[r2SCAN+SOC] zirconium rhodium nitride Zr3RhN (space group Cmcm), (110) face, 6.2 Å film: DOS near EF (about ±0.2 eV) = 0.460 states/eV per atom
[DFT-HSE06] (110)-oriented intermetallic HfAu2Zn surface (space group Fm-3m), 6.9 Å film: DOS near EF (about ±0.2 eV) = 0.429 states/eV per atom
[DFT-PBEsol] intermetallic PdAgSn2, thin film exposing the (11-20) face, about 10 Å thick, with Ga for the outermost Sn: DOS near EF (about ±0.2 eV) = 0.469 states/eV per atom
[DFT-HSE06] (11-20)-oriented AuV4SiC2 surface (space group P-6m2), 7.3 Å film: DOS near EF (about ±0.2 eV) = 0.483 states/eV per atom
[DFT-r2SCAN] intermetallic MgPdAuZn, thin film exposing the (110) face, about 13 Å thick: DOS near EF (about ±0.2 eV) = 0.381 states/eV per atom
[BLYP] intermetallic Mn3Sn (space group P63/mmc): DOS near EF (about ±0.2 eV) = 1.012 states/eV per atom, DOS spin polarization near EF = 19.55 %, highest spin magnetic moment among all atomic sites = 1.634 μB; vs measured: ordered moment 3 μB (for Mn, by neutron diffraction)
[DFT-HSE06] (001)-oriented intermetallic WRh2 surface (space group I41/amd), 22.9 Å film: DOS near EF (about ±0.2 eV) = 0.522 states/eV per atom
[DFT (LDA)] TiIrAu, (100) film, about 13 Å thick (on the ordered crystal's own axes), with Cu for the outermost Au: DOS near EF (about ±0.2 eV) = 0.845 states/eV per atom
[DFT-r2SCAN] (0001)-oriented intermetallic Ca2Pd6Sn surface (space group P-3m1), 11.9 Å film: DOS near EF (about ±0.2 eV) = 0.253 states/eV per atom
[DFT-PBEsol] (010)-oriented intermetallic LaPd2Sn2 surface (space group C2/m), 3.4 Å film: DOS near EF (about ±0.2 eV) = 1.006 states/eV per atom
[N12] intermetallic Sc4Pd2AgIn (space group R-3m): DOS near EF (about ±0.2 eV) = 0.720 states/eV per atom
[DFT-r2SCAN] (10-10)-oriented intermetallic Sc3RuRh2Ga3 surface (space group P-62m), 12.6 Å film: DOS near EF (about ±0.2 eV) = 0.583 states/eV per atom
[WC] (10-10)-oriented intermetallic Sc3Pt2Sn3 surface (space group P-62m), 6.4 Å film: DOS near EF (about ±0.2 eV) = 0.621 states/eV per atom
[SOGGA] (100)-oriented tetragonal OsCoSr2O6 surface, 11.0 Å film (remark: doubtful): DOS near EF (about ±0.2 eV) = 0.648 states/eV per atom, DOS spin polarization near EF = 39.98 %, highest spin magnetic moment among all atomic sites = 2.351 μB
[DFT-PBEsol] (010)-oriented Ni3Sb2As2 surface (space group P21/c), 6.4 Å film: DOS near EF (about ±0.2 eV) = 1.019 states/eV per atom
[r2SCAN+D3(BJ)] tantalum platinum telluride TaPtTe5 (space group Cmcm), nanosheet, 1 layer: DOS near EF (about ±0.2 eV) = 0.243 states/eV per atom